Computed values

[GGA-PBEsol] WC-type vanadium nitride in P-6m2: phonon-limited resistivity at 300 K along the best direction = 18.69 μΩ cm, ratio of the highest to the lowest resistivity by direction = 1.04, phonon-limited resistivity at 77 K by Ziman's formula = 0.54 μΩ cm, rise of the phonon-limited resistivity with temperature at 300 K = 0.579 % per K, Drude lifetime of the electrons at 300 K = 82.3 fs, plasma energy in PBEsol = 1.77 eV; vs experiment: VN (Fm-3m): plasma energy 8.04 eV (film, 295 K, Drude-Lorentz fit to published optical spectra)
[r²SCAN] La2Dy3Pt4 in P21/c: phonon-limited resistivity at 300 K along the best direction = 119.62 μΩ cm
[r²SCAN] AlN2Zr4 in Cmcm: phonon-limited resistivity at 300 K along the best direction = 21.99 μΩ cm
[r²SCAN] MAX-phase CGaV2: phonon-limited resistivity at 300 K along the best direction = 17.50 μΩ cm
[r²SCAN] AuMg2 in P4/mmm: phonon-limited resistivity at 300 K along the best direction = 7.22 μΩ cm
[GGA-PBEsol] CInTi2 MAX phase: phonon-limited resistivity at 300 K along the best direction = 8.35 μΩ cm, ratio of the highest to the lowest resistivity by direction = 4.71, phonon-limited resistivity at 77 K by Ziman's formula = 1.01 μΩ cm, rise of the phonon-limited resistivity with temperature at 300 K = 0.430 % per K, Drude lifetime of the electrons at 300 K = 34.4 fs, plasma energy in PBEsol = 3.55 eV
[r²SCAN] Nb13Pd3 in R-3m, spin-orbit: if heavy: phonon-limited resistivity at 300 K along the best direction = 31.39 μΩ cm, ratio of the highest to the lowest resistivity by direction = 1.20, phonon-limited resistivity at 77 K by Ziman's formula in r2SCAN, with any correction for spin-orbit coupling = 5.34 μΩ cm, rise of the phonon-limited resistivity with temperature at 300 K in r2SCAN, with any correction for spin-orbit coupling = 0.363 % per K, Drude lifetime of the electrons at 300 K in r2SCAN, with any correction for spin-orbit coupling = 6.7 fs, plasma energy in r2SCAN, with any correction for spin-orbit coupling = 4.56 eV
[r²SCAN] Cd7Cs3 in Cmmm: phonon-limited resistivity at 300 K along the best direction = 164.33 μΩ cm
[GGA-PBEsol] Fe8Al3 in R-3m: phonon-limited resistivity at 300 K along the best direction = 25.97 μΩ cm, mean spin polarisation of a current that phonons alone scatter = 58 %, size of the mean spin polarisation of a current that phonons alone scatter = 58 %, largest spin polarisation along any direction of a current that phonons alone scatter = 65 %
[GGA-PBEsol] Sc2PdCu2 in I4/mmm: phonon-limited resistivity at 300 K along the best direction = 11.61 μΩ cm, ratio of the highest to the lowest resistivity by direction = 2.37, phonon-limited resistivity at 77 K by Ziman's formula = 2.44 μΩ cm, rise of the phonon-limited resistivity with temperature at 300 K = 0.359 % per K, Drude lifetime of the electrons at 300 K = 18.2 fs, plasma energy in PBEsol = 4.32 eV
[GGA-PBEsol] Co2Ge2Tm in I4/mmm: phonon-limited resistivity at 300 K along the best direction = 11.42 μΩ cm, ratio of the highest to the lowest resistivity by direction = 2.08, phonon-limited resistivity at 77 K by Ziman's formula = 2.79 μΩ cm, rise of the phonon-limited resistivity with temperature at 300 K = 0.364 % per K, Drude lifetime of the electrons at 300 K = 18.4 fs, plasma energy in PBEsol = 3.90 eV
[GGA-PBEsol] Fe5Pd in P4/mmm: phonon-limited resistivity at 300 K along the best direction = 18.03 μΩ cm, mean spin polarisation of a current that phonons alone scatter = 84 %, size of the mean spin polarisation of a current that phonons alone scatter = 84 %, largest spin polarisation along any direction of a current that phonons alone scatter = 86 %